Simulation summary

Heusler YAu₂In [Fm-3m, cubic] was studied in PBEsol, where its bulk modulus K equals 107 GPa. Within PET-OMat-S (machine-learned potential), intermetallic TaMo₂ [P-3m1, trigonal] is found to have a bulk modulus K of 232 GPa. antifluorite sodium telluride (P = 2 GPa) was studied in PBEsol, where its bulk modulus K equals 28 GPa. Within PET-OMAD-S (machine-learned potential), rock-salt lanthanum phosphide is found to have a bulk modulus K of 68 GPa. As measured, LaP (Fm-3m) has a bulk modulus of 67 GPa. beta-cristobalite SiO2 [I-42d] (at 2 GPa) was studied in PBEsol, where its bulk modulus K equals 29 GPa. In the lab, SiO2 (amorphous, fused silica) at ambient pressure shows a bulk modulus of 37 GPa (approximate value). ScY2AlN4 [Cmmm] was studied in PET-OMAD-S (machine-learned potential), where its bulk modulus K equals 173 GPa. Within PBEsol, HfAl₃B₈ (hafnium aluminum boride) [P6/mmm, hexagonal] is found to have a bulk modulus K of 210 GPa. defect chalcopyrite zinc aluminum selenide was studied in PET-OMAD-S (machine-learned potential), where its bulk modulus K equals 41 GPa. In experiments on ZnAl2Se4 (I-4), the bulk modulus is 43.7 GPa (defect chalcopyrite, second-order Birch-Murnaghan fit, high-pressure X-ray diffraction). Within PBEsol, KZnAs (potassium zinc arsenide) [P6₃/mmc, hexagonal] is found to have a bulk modulus K of 35 GPa. Within PBEsol, intermetallic MoAg₂ [Immm, orthorhombic] is found to have a bulk modulus K of 167 GPa. intermetallic TaW₂Ti [Pmmm, orthorhombic] was studied in PET-OMAD-S (machine-learned potential), where its bulk modulus K equals 207 GPa. BeCdZnTe₃ (beryllium cadmium zinc telluride) [P3m1, trigonal] was studied in PET-OMAD-S (machine-learned potential), where its bulk modulus K equals 47 GPa. Within PBE, magnesium bismuthide [P-3m1, trigonal] (fixed Mg₃Sb₂ cell) is found to have a bulk modulus K of 51 GPa. In the lab, unstrained Mg3Bi2 (trigonal CaAl2Si2-type, P-3m1) shows a bulk modulus of 37 GPa (300 K, equation of state fit to powder XRD). Nb₄CN₂ [I4/mmm, tetragonal] was studied in PET-MAD-S 1.6 (machine-learned potential), where its bulk modulus K equals 234 GPa. Within PET-MAD-S 1.6 (machine-learned potential), NbTa3 [P4/mmm] is found to have a bulk modulus K of 127 GPa. Within r2SCAN+rVV10, cubic strontium fluoride [Fm-3m, cubic] is found to have a bulk modulus K of 78 GPa. As measured, it has a bulk modulus of 69.9 GPa (300 K, from single-crystal elastic constants). Within LDA, B1 yttrium monoselenide is found to have a bulk modulus K of 94 GPa. Experimentally, YSe (Fm-3m) has a bulk modulus of 82 GPa. Within MACE-MPA-0 (machine-learned potential), NbSiC₂ [P-4m2, tetragonal] is found to have a bulk modulus K of 144 GPa. Within PBEsol, intermetallic CuRhAl₂ [P4/mmm, tetragonal] is found to have a bulk modulus K of 172 GPa. γ''-NbNi₃ [I4/mmm, tetragonal] was studied in PBEsol, where its bulk modulus K equals 233 GPa. Cu3TaTe4 [P-43m] was studied in PBEsol, where its bulk modulus K equals 36 GPa. Ba₂CuO₂I [R-3m, rhombohedral] was studied in PBEsol, where its bulk modulus K equals 44 GPa. B2 cesium chloride was studied in LDA, where its bulk modulus K equals 25 GPa. In the lab, it shows a bulk modulus of 18.2 GPa (CsCl type). cubic Laves phase LaRh₂ (fixed LaPt₂ cell) was studied in r²SCAN, where its bulk modulus K equals 106 GPa. Within PBEsol, bcc rubidium is found to have a bulk modulus K of 3 GPa. Measurements on it find a bulk modulus of 3 GPa. intermetallic Ta₂CuAl [P4/mmm, tetragonal] was studied in PET-OMat-S (machine-learned potential), where its bulk modulus K equals 164 GPa. Within PBE, Ti₂MoB₆ (titanium molybdenum boride) [R-3m, rhombohedral] is found to have a bulk modulus K of 274 GPa. WPt2 [Immm] was studied in PBEsol, where its bulk modulus K equals 326 GPa. Within LDA, wurtzite lithium iodide is found to have a bulk modulus K of 19 GPa. When LiI (Fm-3m) is measured, the bulk modulus is 17 GPa (298 K). CuRh [P4/mmm] was studied in PBEsol, where its bulk modulus K equals 220 GPa. intermetallic AgCuAl₃ [P3m1, trigonal] was studied in r²SCAN, where its bulk modulus K equals 104 GPa. Within PBEsol, ordered In₀.₅Ga₀.₅N [R3m, rhombohedral] is found to have a bulk modulus K of 155 GPa.